First-principles data

Q: What does PBEsol give for ZrTi7Si8 (Pmmm, No. 47) (uniaxially strained by +2% along [100])?
A: The cell volume per atom is 14.7 A^3/atom.

Q: What does GFN1-xTB (tight binding) give for Ge?
A: The cell volume per atom is 24.4 A^3/atom.
As measured, Ge (Fd-3m) has a volume of 22.63 Å³/atom (diffraction).